Computed values

TaW3N6 (P6_3/mcm, no. 193)
functional: DFT-r2SCAN
average volume per atom: 11.2 Å³/atom

Ru4GaAl4Ge (Pmm2)
functional: DFT-r2SCAN
volumetric mass density: 8.00 g/cm3
energy relative to competing phases: 3 meV atom⁻¹
crystal binding energy relative to isolated atoms: 5.26 eV atom⁻¹
electronic density of states at the Fermi level N(E_F): 0.26 per eV per atom

Cs2MgS3 (P2_1/c, no. 14)
functional: DFT-HSE06
theoretical energy band gap: 3.44 eV

NaLi2SF (I4/mcm, no. 140)
functional: r2SCAN+rVV10
magnetic moment per atom: 0.00 μ_B/atom

Sr4As2S (I-42d)
functional: r2SCAN+rVV10
modulus of rigidity: 26 GPa
Young's modulus (Y): 65 GPa

Th3Pt3Sb4 (I-43d, no. 220)
functional: DFT-HSE06
theoretical minimum direct energy gap: 1.43 eV

MgZn3TeS3 (Cmc2_1, no. 36)
functional: r2SCAN+rVV10
magnetic moment per atom: 0.00 μ_B/atom

MnTaN (P4/nmm, no. 129), V_N (q = 0)
functional: DFT-r2SCAN
total magnetic moment difference (cell with one vacancy minus perfect cell): 1.39 μ_B

CsAg2I3 (Cmcm, no. 63)
functional: r2SCAN+rVV10
bulk modulus K: 14 GPa

calcite-type InBO3 (R-3c)
functional: r2SCAN+rVV10
theoretical energy band gap: 3.62 eV
lab value: band gap 5.3 eV (calcite type, powder)

Y5Cu4Sb3 (01-14) (P-3m1, no. 164)
functional: DFT-r2SCAN
WF: 3.64 eV

Cd31Be7Ga2S40 (101) (P1, no. 1)
functional: DFT-r2SCAN
specific surface energy: 0.60 J/m^2

Sc2(CN2)3 (R-3c, no. 167)
functional: DFT-r2SCAN
modulus of rigidity: 32 GPa
Young's modulus (Y): 85 GPa

YSc2 (P6/mmm, no. 191)
functional: DFT-r2SCAN
volumetric mass density: 3.55 g/cm3
energy relative to competing phases: 86 meV atom⁻¹
crystal binding energy relative to isolated atoms: 3.97 eV atom⁻¹
electronic density of states at the Fermi level N(E_F): 0.85 per eV per atom

PdGeTe3 (R-3m, no. 166)
functional: r2SCAN+rVV10
volumetric mass density: 7.21 g/cm3
energy relative to competing phases: 8 meV atom⁻¹
crystal binding energy relative to isolated atoms: 3.43 eV atom⁻¹
electronic density of states at the Fermi level N(E_F): 0.60 per eV per atom

W4Ni2Rh3Ir7 (P-4m2)
functional: DFT-r2SCAN
average volume per atom: 14.0 Å³/atom

GeAsSe (Pnna), (001) surface
functional: r2SCAN+rVV10
electron affinity (semilocal DFT): 4.12 eV
ionisation potential from a semi-local functional: 5.67 eV

VMoO5 (Pnma, no. 62)
functional: r2SCAN+U
average volume per atom: 14.7 Å³/atom
lab value: VMoO5 (P4/n): volume 13.30 Å³/atom (diffraction)

NbSbO5 (Cc), neutral O vacancy, O-rich
functional: DFT-HSE06
formation enthalpy: 2.58 eV

Ba2As7Br (001) (P2_1/m, no. 11)
functional: DFT-r2SCAN
ionisation energy: 4.21 eV

LiAlSi2As4 (Pmn2_1, no. 31)
functional: DFT-HSE06
theoretical minimum direct energy gap: 1.20 eV
theoretical E_g (with SOC): 1.09 eV

ZnSiN2 (I-42d), (100) surface
functional: r2SCAN+rVV10
specific surface energy: 3.05 J/m^2

Sc20O19 (I4/m, no. 87)
functional: r2SCAN+rVV10
theoretical energy band gap: 0.00 eV

Mn3V2O8 (P4332), (210) surface
functional: r2SCAN+U
specific surface energy: 0.92 J/m^2